Simulation summary

Compound	Space group	Method	Result	expt.
LaPuO5	C2/c	HSE	calculated min. direct gap 3.04 eV	-
CrNbO<sub>4</sub>	C2/m	HSE	calculated bandgap energy 3.66 eV	CrNbO4 (alloy, P42/mnm): band gap = 2.39 eV (UV-vis diffuse reflectance)
orthorhombic FrAlH2	No. 63	HSE	calculated bandgap energy 1.33 eV	-
Tl<sub>3</sub>Ce<sub>3</sub>VSe<sub>8</sub>	R-3m	r²SCAN+rVV10	formation energy -1.37 eV atom⁻¹	-
Y<sub>4</sub>GaSe<sub>2</sub>S	P2/m	r²SCAN	shortest Y–Ga distance 2.80 Å; shortest Y–S distance 2.83 Å; shortest Y–Se distance 2.92 Å	-
Zr<sub>5</sub>CoSn<sub>3</sub>	P6<sub>3</sub>/mcm	r²SCAN	worst-axis ρ<sub>0λ</sub> 37.2 ×10⁻¹⁶ Ω m²; degree of transport spin polarisation -3 %	-
BaAu5	P6/mmm	r²SCAN	zz component of the Ba electric-field-gradient tensor in its principal axis system 11.8 ×10²¹ V/m²; EFG asymmetry parameter η at the Ba site 0.00; absolute value of eQV_zz/h at the barium nucleus 67.3 MHz; highest Ba NQR frequency 33.7 MHz	-
Gd<sub>6</sub>Al<sub>2</sub>GeS<sub>14</sub>	P3	r²SCAN	shortest Ge–S distance 2.19 Å; shortest Al–S distance 2.21 Å; shortest Gd–S distance 2.75 Å	-